{"compound": "BaSb2O4", "space_group": "P21/m, monoclinic", "method": "HSE06 hybrid DFT", "calculated band gap [eV]": 4.14}
{"compound": "cubic ZnO2", "method": "r2SCAN meta-GGA", "average volume per atom [Å³/atom]": 9.6}
{"compound": "NbZrYN3", "space_group": "P3m1, trigonal", "method": "r²SCAN+rVV10", "width of the transparency window above the lowest plasmon [eV]": 0.00, "photon-energy span of the hyperbolic band [eV]": 0.43, "chroma C*": 12, "L*": 86, "colour coordinate a*": -1, "yellowness (b*)": 12}
{"compound": "TlBrF4", "space_group": "P21/c", "method": "r²SCAN+rVV10", "average volume per atom [Å³/atom]": 17.3}
{"compound": "Zn2LiNaP2", "space_group": "P63mc, hexagonal", "method": "r²SCAN+rVV10", "magnetic moment per atom [Bohr magnetons per atom]": 0.00}
{"compound": "SrSiP2", "space_group": "I-42d, tetragonal", "method": "r2SCAN meta-GGA", "average volume per atom [Å³/atom]": 23.0}
{"compound": "tetragonal Ta5Si3", "method": "r²SCAN+rVV10", "flat-surface solar absorptance [%]": 43, "plasmonic figure of merit −ε′/ε″ at 633 nm": 0.00, "R(633 nm) [%]": 53, "luminous transmittance in daylight (10 nm film) [%]": 24, "difference in %R between polarizations (λ = 633 nm) [points]": 0, "second-largest principal plasma energy ħω_p as a fraction of the largest": 0.96}
{"compound": "NbBiO4", "space_group": "C2/c, monoclinic", "experiment": "NbBiO4 (phase not stated): density 7.297 g/cm³ (from XRD lattice parameters)", "method": "r²SCAN+D4", "crystallographic density D_x [g/cm^3]": 7.75, "E_compound − E_competing phases [meV/atom]": 14}
{"compound": "ZnLi2Ge3", "space_group": "Pna21, orthorhombic", "system": "compare: mixture", "method": "RPBE", "RPBE equilibrium volume [Å³/atom]": 18.13, "RPBE enthalpy of formation ΔH_f at 0 K [eV per atom]": -0.183}
{"compound": "In2ScP3S12", "space_group": "C2, monoclinic", "system": "NSP calculation", "method": "r²SCAN+rVV10", "average volume per atom [Å³/atom]": 23.8}
{"compound": "CaLa2Si2Te2", "space_group": "R-3m", "method": "r2SCAN meta-GGA", "magnetic moment per atom [Bohr magnetons per atom]": 0.00}
{"compound": "Mg2Ga2Se4S", "space_group": "P-3m1", "method": "rev-vdW-DF2", "magnetic moment per atom [Bohr magnetons per atom]": 0.00}
{"compound": "KTa4O8F5", "space_group": "C2221", "method": "r2SCAN meta-GGA", "crystallographic density D_x [g/cm^3]": 6.20, "E_compound − E_competing phases [meV/atom]": 97, "cohesive energy E_c [eV per atom]": 6.49}
{"compound": "AlAg2IO6", "space_group": "R3, rhombohedral", "method": "HSE06 hybrid DFT", "calculated smallest direct gap [eV]": 2.07}
{"compound": "CaReH8", "space_group": "I-4", "method": "a learned potential, which relaxed it where DFT didn't", "volume of the structure optimised with an ML potential alone [Å³/atom]": 9.10, "ΔE_f (MLIP-only relaxation) [eV per atom]": -0.066, "energy above hull after MLIP-only relaxation [meV/atom]": 140}
{"compound": "CaCN2", "space_group": "Pnnm", "method": "a learned potential, quasi-harmonic to first order, on a structure that the potential relaxed and DFT didn't", "coefficient of linear thermal expansion parallel to c at 300 K (machine learning force field) [ppm/K]": 13.2}
{"compound": "Co2YB2C", "space_group": "I4/mmm, tetragonal", "method": "PBEsol with the coupling to phonons", "electronic specific heat coefficient γ [mJ/(mol K²)]": 9.91}
{"compound": "Cd3MgLiP3", "space_group": "Cm, monoclinic", "method": "r2SCAN meta-GGA", "formation energy from the elements [eV per atom]": -0.44}
{"compound": "Cu3Y6I25", "space_group": "Cm, monoclinic", "system": "gap: HSE06, wavelength: 589, thickness: 500", "method": "r²SCAN+rVV10 with independent particles and HSE06's gap, at long wavelengths", "static refractive index in the independent-particle approximation": 2.14, "static birefringence Δn (IPA)": 0.203}
{"compound": "demicheleite-(I) (BiSI)", "experiment": "formation enthalpy -121.7 kJ/mol (powder, 298 K, EMF of concentration cells)", "method": "r²SCAN+D4", "formation energy from the elements [eV per atom]": -0.50}
{"compound": "In3Ir", "space_group": "P42/mnm, tetragonal", "method": "r²SCAN, from the Fermi surface", "mean plasma energy ħω_p [eV]": 2.12}
{"compound": "Be2Th3Si3H", "space_group": "P-62m, hexagonal", "method": "phonons alone in PBEsol, at 300 K", "electron mean free path at 300 K [nm]": 5.2}
{"compound": "KSbTe2", "space_group": "Fd-3m", "method": "r²SCAN, of the electrons alone", "birefringence magnitude": 0.000, "n": 3.455}
{"compound": "CaNi2Si2", "space_group": "I4/mmm", "method": "r2SCAN meta-GGA", "formation energy from the elements [eV per atom]": -0.51}